Calculated properties

HfNiSi (space group F-43m) was studied in GGA-PBE, where its volume equals 16.2 Å³/atom.
MAX-phase Ti₂AlN (-2% biaxial strain parallel to (0001)) was studied in AM05, where its volume equals 12.5 Å³/atom.
GaAlAs2 (space group P3m1) (at 2 GPa) was studied in r²SCAN, where its volume equals 22.3 Å³/atom.
Within EAM (force field), hcp Re (+3% biaxial strain parallel to (10-10)) is found to have a volume of 15.2 Å³/atom. Measurements on unstrained Re (P63/mmc) find a volume of 14.71 Å³/atom (diffraction).
Within r²SCAN, Li (space group Fm-3m) (+2.4% biaxial strain in the (110) plane) is found to have a volume of 21.5 Å³/atom. Measurements on unstrained Li (Fm-3m) find a volume of 21.35 Å³/atom (diffraction).
L12 YPt₃ was studied in GGA-PBEsol, where its volume equals 16.8 Å³/atom. When it is measured, the volume is 16.84 Å³/atom (diffraction).
HfTaC₂ (space group P4/mmm) (1/1 superlattice) was studied in PW91, where its volume equals 11.8 Å³/atom.
Within PET-OMat-S (machine-learned potential), gray antimony (Sb) (under an applied pressure of 1 GPa) is found to have a volume of 31.1 Å³/atom. In the lab, Sb (R-3m) at ambient pressure shows a volume of 29.96 Å³/atom (4 K, diffraction).
Within Tersoff (force field), diamond-cubic Ge (space group Fd-3m) is found to have a volume of 22.6 Å³/atom. In experiments on it, the volume is 22.63 Å³/atom (diffraction).
Within SCAN, CdTe is found to have a volume of 34.5 Å³/atom. Experiment gives CdTe (F-43m) a volume of 34.01 Å³/atom (diffraction).
Within GGA-PBE, Cs₂RbI₃ (space group P-3m1) is found to have a volume of 49.0 Å³/atom.
ordered Cd₀.₅Zn₀.₅Se (space group P-4m2) was studied in GGA-PBEsol, where its volume equals 25.2 Å³/atom.